DFT results

Within PBEsol, orthorhombic AlPO4 in Cmmm is found to have a cell volume per atom of 8.1 A^3/atom. Measurements on AlPO4 (P3221) find a volume of 12.88 Å³/atom (298 K, diffraction).
cubic Fr2PdH6 in Fm-3m (external pressure of 4 GPa) was studied in r2SCAN, where its cell volume per atom equals 17.6 A^3/atom.
Within r2SCAN, K2OsO2BrCl3 in Fmm2 is found to have a cell volume per atom of 24.6 A^3/atom.
ε-Mn4N (external pressure of 6 GPa) was studied in HSE06, where its cell volume per atom equals 13.0 A^3/atom. Experiment gives Mn4N (Pm-3m) at ambient pressure a volume of 11.57 Å³/atom (diffraction).
monoclinic Sr2MgAl2In in Cm was studied in MACE-MPA-0 (machine-learned potential), where its cell volume per atom equals 27.9 A^3/atom.
Within r2SCAN, monoclinic SrCa2Ga2As4 in C2/m is found to have a cell volume per atom of 26.6 A^3/atom.
SnSi6C in Pm (-0.75% biaxial strain in the (100) plane) was studied in PET-OMat-S (machine-learned potential), where its cell volume per atom equals 18.6 A^3/atom.
Within r2SCAN, tetragonal V4CrFe in P4/mmm (biaxially strained by +2% in the (001) plane) is found to have a cell volume per atom of 12.6 A^3/atom.
Within LDA, Al2Tl2SSe3 in P3m1 is found to have a cell volume per atom of 21.8 A^3/atom.
orthorhombic B3P2Sb in Imm2 was studied in LDA, where its cell volume per atom equals 13.3 A^3/atom.
BaSrAgBi in F-43m was studied in r2SCAN, where its cell volume per atom equals 34.9 A^3/atom.
Within AM05, orthorhombic Hf4N3O in Cmmm is found to have a cell volume per atom of 11.5 A^3/atom.
Within PBEsol, Heusler NbRu2Ga is found to have a cell volume per atom of 14.4 A^3/atom.
Within LDA, tetragonal LiAgGa2S4 in I-42m (biaxially strained by +2.4% in the (001) plane) is found to have a cell volume per atom of 20.1 A^3/atom.
Within PET-OMAD-S (machine-learned potential), tetragonal Cd2AgAu5 in I4/mmm is found to have a cell volume per atom of 17.4 A^3/atom.
Within PET-OMAD-S (machine-learned potential), BaMoO4 in P21/m is found to have a cell volume per atom of 17.1 A^3/atom. Measurements on BaMoO4 (I41/a) find a volume of 16.67 Å³/atom (298 K, diffraction).